Computed values

| crystal | symmetry | case | method | volume [Å³ per atom] | experimental value |
|---|---|---|---|---|---|
| GaCoF6 | R-3 | - | MACE-MPA-0 (machine-learned potential) | 13.3 | - |
| alpha-As2Te3 | - | -1.5% uniaxial strain parallel to [001] | LDA | 26.4 | unstrained As2Te3 (C2/m): volume = 28.47 Å³/atom (diffraction) |
| CaFe2Si2 | Fmmm | - | LDA | 14.5 | - |
| Cd5Se4Te | R-3m | - | HSE06 | 24.0 | - |
| YZr4O9 | P1 | at 10 GPa | PBEsol | 11.5 | - |
| GdSnC | P4/nmm | - | PBEsol | 20.7 | - |
| Ga4Ge2TeSe | I-4 | - | LDA | 24.2 | - |
| Sc4SSeTe4 | Pm | - | BEEF-vdW | 29.7 | - |
| Cu2InGaTe4 | I-42m | (001) biaxial strain, ε = +1% | LDA | 28.1 | - |
| 8H-SiC | P63mc | at 7.5 GPa | PBEsol | 10.0 | SiC (8-layer polytype, P63mc) at ambient pressure: volume = 10.34 Å³/atom (diffraction) |
| BaMgGa3 | F222 | - | PBEsol | 23.0 | - |
| NbGa | P21/m | - | PBEsol | 16.2 | - |
| tetragonal Cu2CdGeSe4 | - | - | GAM | 25.5 | - |
| purple plague (AuAl2) | Fm-3m | (111) biaxial strain, ε = -1% | HSE06 | 18.0 | unstrained AuAl2 (Fm-3m): volume = 18.00 Å³/atom (diffraction) |
| LaAg2HgSi | I4mm | - | r²SCAN+SOC | 21.8 | - |
| CsAuC2 | P4/mmm | - | HSE06 | 30.5 | - |